First-principles data

At the GGA-PBEsol level, a two-dimensional crystal of GaSbSeTe2 (at the lattice parameters of InSbSeTe2) (remark: doubtful) shows an electron affinity (EA) of 4.70 eV.

According to GGA-PBEsol, MgHfO3 in R32 has a static dielectric constant ε0 of 15.0.

According to GGA-PBEsol, NiZrO3 in R-3 has a formation energy from the elements of -2.26 eV per atom.

According to PET-OMAD-S+D3(BJ) (machine-learned potential), wittichenite (BiCu3S3) has a volume of 17.0 A^3/atom. In experiments on BiCu3S3 (P212121), the volume is 19.26 Å³/atom (diffraction).

At the GW (G0W0@PBEsol) level, ordered CdS0.75Se0.25 in No. 156 shows a computed direct gap Eg,dir of 1.407 eV.

At the GGA-PBEsol level, In6ZnGeN8 in No. 156 (under +2.25% shear between [1-100] and [0001]) shows a computed electronic band gap of 0.00 eV.

According to rSCAN, a two-dimensional crystal of CaCdCl4 has an E_vac − E_VBM of 8.52 eV.

At the HSE level, InScO3 in No. 161 (at 9 GPa) shows a computed electronic band gap of 4.72 eV.